Computed values

Hf$_{3}$ZrN$_{4}$ (Imm2), +1% uniaxial strain along [010] by r2SCAN => cell parameter a 3.141 angstrom, unit-cell edge length b 10.97 angstrom, unit-cell edge length c 5.442 angstrom, density 12.09 g/cm^3, average nearest-neighbor distance 2.262 angstrom, minimum first-shell coordination distance d$_{min}$ of Hf 2.255 angstrom
Sc$_{3}$Co$_{2}$Ge$_{3}$ (Cmcm) by PBE => cell parameter a 4.048 angstrom, unit-cell edge length b 9.881 angstrom, unit-cell edge length c 13.29 angstrom [experiment: a = 4.078, b = 9.93, c = 13.243 Å (diffraction, on the paper's own axes)]